CN2TaZr2 (Imm2) was studied in DFT (PBEsol), where its average DOS within approximately ±0.2 eV of the Fermi level equals 0.311 states/eV per atom, its Hill-averaged shear modulus G_H equals 174.8 GPa, its Hill Young's modulus E_H equals 434.9 GPa, its Drude ħω_p (rms average over x, y and z) equals 7.094 eV, its ρ × λ (directional average) equals 8.629 10⁻¹⁶ Ω m² and its polycrystalline Poisson's ratio ν (Hill average) equals 0.244.

Within DFT (LDA), Ir5Nb (Cmmm) is found to have an average DOS within approximately ±0.2 eV of the Fermi level of 0.629 states/eV per atom.

Within SevenNet-l3i5 (machine-learned potential), SeTi2 (P63/mmc) (biaxially strained by -3.6% in the (0001) plane, cell otherwise fixed) is found to have a softest optical mode frequency at q = 0 (negative if unstable) of 84.76 cm^-1.

Ta3Ti2CN4 (P3m1) was studied in DFT (PBEsol), where its magnetization M equals 0.07 Bohr magnetons per atom.

Fe5Ga (C2/m) (uniaxial strain ε = +0.8% along [010]) was studied in PET-OMat-S (machine-learned potential), where its softest optical mode frequency at q = 0 (negative if unstable) equals 126.6 cm^-1.

GeI3Tl (R-3) was studied in hybrid DFT (HSE06), where its calculated lowest direct band-gap energy E_dir equals 3.371 eV, its hole effective mass (harmonic mean over directions) equals 0.697 m_e, its C11 equals 5.50 GPa, its C12 equals 4.14 GPa, its C13 equals 3.78 GPa and its C33 equals 8.40 GPa.

Within DFT (PBEsol), wurtzite BP (P63mc) (+2% uniaxial strain along [11-20]) is found to have a calculated lowest direct band-gap energy E_dir of 2.429 eV. When BP (F-43m) is measured, the smallest direct gap is 4.25 eV (film, photo- and electroreflectance).

Within DFT (PBEsol), SrCa2Te3 (P-3m1) is found to have a total (electronic + ionic) dielectric constant of 12.3.

Al4Co3Ni (Im-3m) was studied in HSEsol, where its magnetization M equals 0.36 Bohr magnetons per atom.

HfGe4SiN8 (R3m) was studied in BLYP, where its calculated electronic band gap equals 1.55 eV.

Within HISS, Co3Mn2Tl (Cmmm) (lattice fixed to that of Mn2Co3Al) is found to have a calculated electronic band gap of 0.00 eV.

Within DFT (PBEsol), Ag2CuPS4 (I-4) is found to have a V/N of 19.3 Å^3/atom.

Within DFT (LDA), CoNiTa4 (I422) (uniaxial strain ε = +0.5% along [001]) is found to have a V/N of 14.9 Å^3/atom.

KLaS2 (P63/mmc) was studied in DFT (PBEsol), where its C13 equals 21.38 GPa, its C33 equals 59.84 GPa, its C44 equals 18.73 GPa, its polycrystalline Poisson's ratio ν (Hill average) equals 0.262, its polycrystalline longitudinal sound velocity equals 4.433 km/s and its S-wave velocity of the polycrystalline material equals 2.519 km/s.

diindium tritelluride (In2Te3) (P21/m) was studied in DFT (r2SCAN), where its V/N equals 35.9 Å^3/atom. In experiments on In2Te3 (F-43m), the volume is 35.18 Å³/atom (diffraction).

Within r2SCAN+D3(BJ), AlPSiSe (P3m1) (on the lattice of AlAsSiSe) (remark: doubtful: two programs disagree under rev-vdW-DF2) is found to have a calculated electronic band gap of 1.00 eV.

Within optB88-vdW, Ba2MgRh (R3m) is found to have a V/N of 38.1 Å^3/atom.

Within LC-ωPBE, YTlSSe (P-6m2) (-1.2% uniaxial strain along [0001]) is found to have a calculated electronic band gap of 5.92 eV.

Within DFT (PBEsol), GaLaMn (P4/nmm) (remark: not the ground state; without LO-TO splitting) is found to have a maximum zone-center phonon frequency (no LO-TO splitting) of 232 cm^-1.

Within rVV10, HfSSe (P3m1) (ε_biax = +1% in the (0001) plane) is found to have a V/N of 24.6 Å^3/atom.

Within DFT (PBEsol), LiS2Y (R3m) is found to have an effective mass of electrons of 0.65 m_e.

Within SevenNet-0 (machine-learned potential), ordered BeSe0.5Te0.5 (I-42d) is found to have a formation energy of -0.59 eV/atom.

Ba2IrNZn (P4/mmm) (uniaxial strain ε = +2% along [110]) was studied in MACE-MPA-0 (machine-learned potential), where its strain-induced change in total energy equals 0.597 meV per atom and its σ (uniaxial, tension positive) equals 0.364 GPa.

O4Pb3Zn (Pmm2) was studied in r2SCAN+rVV10, where its effective mass of electrons equals 0.71 m_e.